Calculated properties

Q: What does PET-OMat-S (machine-learned potential) give for Nb₂CN (Pmmn, No. 59) (+2% uniaxial strain along [001])?
A: The average volume per atom is 11.4 Å^3/atom.

Task: estimate the PET-OMat-S (machine-learned potential) result for tungsten mononitride (P6₃mc, No. 186).
Answer: average volume per atom 12.0 Å^3/atom
Measurements on WN (P-6m2) find a volume of 10.23 Å³/atom (diffraction).

Task: estimate the SevenNet-0 (machine-learned potential) result for spinel lithium zinc niobate.
Answer: average volume per atom 11.6 Å^3/atom
Measurements on LiZnNbO4 (P4122) find a volume of 11.09 Å³/atom (diffraction).

Task: estimate the PBEsol result for MgZn₅O₆ (C222, No. 21) (+1.5% uniaxial strain along [001]).
Answer: average volume per atom 11.9 Å^3/atom

Q: What does PBEsol give for VNbO₄ (P2₁, No. 4) (+2% uniaxial strain along [100])?
A: The average volume per atom is 10.9 Å^3/atom.

Q: What does PBEsol give for KScHf₂O₆ (Amm2, No. 38) (at 2.5 GPa)?
A: The average volume per atom is 13.3 Å^3/atom.

Q: What does PBE give for Bi4PO4Cl (C2/m)?
A: The average volume per atom is 19.5 Å^3/atom.

Q: What does r²SCAN give for In₆As₅N (P31m, No. 157)?
A: The average volume per atom is 25.8 Å^3/atom.